Simulation summary

Fe₂MnSi (P4/mmm)
functional: DFT-PBE
mean atomic volume: 11.4 Å^3/atom
experiment: Fe2MnSi (Fm-3m): volume 10.92 Å³/atom (diffraction)

Cs₂At₅Cl (P2₁/m)
functional: DFT-HSE06
calculated direct gap E_g^dir: 2.31 eV

Li₁₁Sr₂Ga₆ (R-3m)
functional: DFT-r2SCAN
ΔH_f: -0.27 eV/atom

CaFe₃O₆ (C2/m)
functional: r²SCAN+U
mass per unit volume: 3.96 g cm⁻³
formation energy with respect to competing phases: 93 meV atom⁻¹